First-principles data

DFT (LDA) run on hexagonal Fe2P finished: net magnetic moment = 0.45 μB/atom; vs experiment: saturation moment per atom 0.98 μB (hexagonal)
DFT-HSE06 run on B2 ZrCo (Pm-3m) finished: net magnetic moment = 0.49 μB/atom
r²SCAN+D4 run on skutterudite CeFe4P12 finished: net magnetic moment = 0.00 μB/atom
HSEsol run on hexagonal FeGe (P6/mmm) finished: net magnetic moment = 1.30 μB/atom; vs experiment: FeGe (cubic B20, P213): saturation moment per atom 0.5 μB
LAK run on gamma′-Fe4N (Pm-3m) finished: net magnetic moment = 2.24 μB/atom; vs experiment: saturation moment per atom 1.8 μB (approximate, magnetometer)
BEEF-vdW run on monoclinic NaV2O4 (C2/c) finished: net magnetic moment = 0.43 μB/atom
PBE+D3 run on Li3NiCoMnO6 (C2) (remark: in its own antiferromagnetic order) finished: net magnetic moment = 0.00 μB/atom
optB88-vdW run on V6O13 (C2/m) finished: net magnetic moment = 0.21 μB/atom